{"formula": "CaMnSO2", "sg": "P4/mmm", "case": "at a pressure of 6 GPa", "xc": "DFT-LDA", "a [Å]": 3.669, "unit-cell edge length c [Å]": 4.538, "volumetric mass density [g cm⁻³]": 4.323, "average nearest-neighbor distance [Å]": 2.074, "shortest Mn–neighbor distance in the first coordination shell [Å]": 1.835, "maximum distance from Mn to its first-shell neighbors [Å]": 1.835}
{"formula": "Zn2BiNbN4", "sg": "Pm", "xc": "DFT (PBEsol)", "computed lowest direct bandgap [eV]": 1.089}
{"formula": "bcc Fe", "sg": "Im-3m", "xc": "DFT (PBE)", "net magnetization [μB/atom]": 2.2, "experiment": "saturation moment per atom 2.22 μB (bulk)"}
{"formula": "Sn4S2TeSe", "sg": "Pm", "xc": "SevenNet-l3i5 (machine-learned potential)", "remark": "doubtful: it includes the strain energy of another functional's geometry", "ΔHf [eV atom⁻¹]": -0.4}
{"formula": "stannite CuZn2GaS4", "case": "under uniaxial strain of +2% in the [001] direction, other dimensions fixed", "xc": "HSE06+D3(BJ)", "computed lowest direct bandgap [eV]": 2.595}
{"formula": "Ag2InSn", "sg": "P3m1", "case": "+1.6% biaxial strain in the (0001) plane", "xc": "DFT (PBEsol)", "a [Å]": 3.193, "unit-cell edge length c [Å]": 19.32, "volumetric mass density [g cm⁻³]": 8.746, "average nearest-neighbor distance [Å]": 2.939, "shortest Sn–neighbor distance in the first coordination shell [Å]": 2.968, "maximum distance from Sn to its first-shell neighbors [Å]": 3.447}
{"formula": "NiIn4", "sg": "Ccce", "xc": "DFT (PBE)", "electronic density of states near the Fermi level (within about 0.4 eV) [states/eV per atom]": 0.497}
{"formula": "W2Sn2Se3Te5", "sg": "P3m1", "xc": "PET-OMat-S (machine-learned potential)", "remark": "doubtful: it includes the strain energy of another functional's geometry", "ΔHf [eV atom⁻¹]": -0.1}
{"formula": "SnGeO4", "sg": "F-43m", "xc": "PBEsol+U", "remark": "doubtful", "harmonic average of the effective mass of holes over crystal directions [m0]": 2.276}
{"formula": "Cs2AuSbBr6", "sg": "P4/mmm", "xc": "DFT (PBEsol)", "remark": "doubtful", "D(EF) [states/eV per atom]": 0.154}
{"formula": "Cd3Hg5S8", "sg": "P3m1", "xc": "PET-MAD-S 1.6 (machine-learned potential)", "mean atomic volume [Å³/atom]": 26}
{"formula": "CaMg2Bi2", "sg": "P-3m1", "case": "+1% biaxial strain in the (0001) plane, other dimensions held", "xc": "r2SCAN meta-GGA", "remark": "doubtful", "electron band mass [m0]": 0.07}
{"formula": "Pb4Sn3Se7", "sg": "R-3m", "case": "ordered R-3m structure with 29% unlike-atom pairs", "xc": "r2SCAN meta-GGA", "remark": "doubtful: it includes the strain energy of another functional's geometry", "ΔHf [eV atom⁻¹]": -0.6}
{"formula": "2H-silver gallium oxide", "sg": "P63/mmc", "xc": "DFT (PBE)", "remark": "without LO-TO splitting", "highest-frequency Γ mode without LO–TO splitting [cm⁻¹]": 652, "experiment": "AgGaO2 (3-layer polytype, R-3m): highest zone-centre phonon 674 cm⁻¹ (powder, Raman)"}
{"formula": "Y2Co2AlAs", "sg": "P4mm", "xc": "PET-OMat-S (machine-learned potential)", "Hill shear modulus [GPa]": 39.65, "isotropic Young's modulus in the Voigt–Reuss–Hill (VRH) scheme [GPa]": 99.51, "elastic stiffness constant C11 [GPa]": 119.2, "elastic stiffness constant C12 [GPa]": 17.10, "elastic stiffness constant C13 [GPa]": 60.44, "elastic stiffness constant C33 [GPa]": 101.1}
{"formula": "Ru2Co2Cu3Al7", "sg": "P4mm", "case": "at a pressure of 9 GPa", "xc": "DFT (PBE)", "electronic density of states near the Fermi level (within about 0.4 eV) [states/eV per atom]": 0.383, "spin polarization near the Fermi level [%]": 0.28}
{"formula": "MnFe2Ni3", "sg": "Pmma", "case": "under uniaxial strain of -0.75% in the [001] direction", "xc": "PET-OMat-S (machine-learned potential)", "mean atomic volume [Å³/atom]": 11}
{"formula": "Y3Sc2AlN6", "sg": "Cm", "case": "+1.6% biaxial strain in the (100) plane", "xc": "r2SCAN meta-GGA", "a [Å]": 14.49, "cell parameter along the b axis [Å]": 3.311, "unit-cell edge length c [Å]": 6.637, "volumetric mass density [g cm⁻³]": 5.003, "average nearest-neighbor distance [Å]": 2.232, "shortest Sc–neighbor distance in the first coordination shell [Å]": 2.209}
{"formula": "SrNb2O6", "sg": "P4/mmm", "case": "+2.25% biaxial strain in the (001) plane", "xc": "PET-OMat-S (machine-learned potential)", "energy relative to the unstrained structure [meV per atom]": 16.17, "avg. in-plane stress (+ = tension) [GPa]": 7.704}
{"formula": "La5LuO9", "sg": "P3m1", "xc": "DFT (PBE)", "ΔHf [eV atom⁻¹]": -3.4}
{"formula": "Ti7NbN8", "sg": "C2/m", "xc": "DFT (PBEsol)", "computed band-gap energy [eV]": 0.0}
{"formula": "GaAl3AsSb3", "sg": "Cm", "case": "-2% biaxial strain parallel to (100)", "xc": "DFT (PBEsol)", "electron band mass [m0]": 0.07}
{"formula": "PbRu3O8", "sg": "Cmmm", "case": "-1% biaxial strain parallel to (001)", "xc": "DFT (PBE)", "mean atomic volume [Å³/atom]": 12}
{"formula": "GeSiO4", "sg": "P21", "case": "under uniaxial strain of -3% in the [100] direction", "xc": "HSE06@PBE", "computed lowest direct bandgap [eV]": 6.116}
{"formula": "TaGe", "sg": "F-43m", "xc": "DFT (PBE)", "mean atomic volume [Å³/atom]": 25}
{"formula": "SnPSe3", "sg": "C2/m", "xc": "WC", "electron band mass [m0]": 0.20}
{"formula": "CdI2", "case": "sheet, +2% biaxial strain in its plane", "xc": "DFT (PBEsol)", "lowest ω_opt(Γ) (< 0 if imaginary) [cm⁻¹]": 51.03}
{"formula": "Ba2TiSnO6", "sg": "P4mm", "case": "-1% biaxial strain in the (001) plane", "xc": "rigid-ion Morse (force field)", "remark": "doubtful", "mean atomic volume [Å³/atom]": 13}
{"formula": "Ge2Si", "sg": "Imma", "xc": "r2SCAN meta-GGA", "electron band mass [m0]": 0.23}
{"formula": "Au3Cu", "sg": "Pm-3m", "case": "+1.5% biaxial strain in the (001) plane", "xc": "PET-OMat-S (machine-learned potential)", "lowest ω_opt(Γ) (< 0 if imaginary) [cm⁻¹]": 70.46}
{"formula": "MnVS4", "sg": "P-6m2", "xc": "PBE+D3(BJ)", "ΔHf [eV atom⁻¹]": -0.8}
{"formula": "SnSi3O8", "sg": "C2/m", "case": "at 6 GPa", "xc": "HSE06 hybrid DFT", "computed lowest direct bandgap [eV]": 5.607}